Computed values

| Compound | Space group | Case | Theory | Remark | Result | measured |
|---|---|---|---|---|---|---|
| PbTiO3 | P21/m | - | PBEsol | - | volume 15.2 Å³ per atom | PbTiO3 (P4mm): volume 12.68 Å³/atom (298 K, diffraction) |
| B1 AlN | - | (001) plane strained biaxially by -1.2% | PBEsol | - | energy relative to the unstrained cell 3.999 meV/atom; mean in-plane stress, positive in tension -6.473 GPa | - |
| Y2In2S | R-3m | - | SevenNet-l3i5 (machine-learned potential) | - | elastic constant C11 66.47 GPa; elastic constant C12 24.54 GPa; elastic constant C13 50.20 GPa; elastic constant C33 127.8 GPa; elastic constant C44 -3.23 GPa | - |
| Al4As2PSb | I-4 | - | HSE06 | without LO-TO splitting | highest zone-center phonon 398 cm⁻¹ | - |
| CsKRb2Mg4Bi4 | I4mm | constrained to the CsKRb2Mg4Sb4 lattice | r2SCAN | doubtful | static dielectric constant 11.7 | - |
| LaCu2B2C | I4/mmm | - | WC | - | formation energy -0.25 eV per atom | - |
| BiTeF | P3m1 | +1.6% uniaxial strain along [11-20] | r2SCAN+D3(BJ) | - | volume 24.9 Å³ per atom | - |
| Cu5Ge | Cmmm | constrained to the Cu5Si lattice | PBEsol | - | density of states within about 0.2 eV of the Fermi level 0.299 states/eV per atom | - |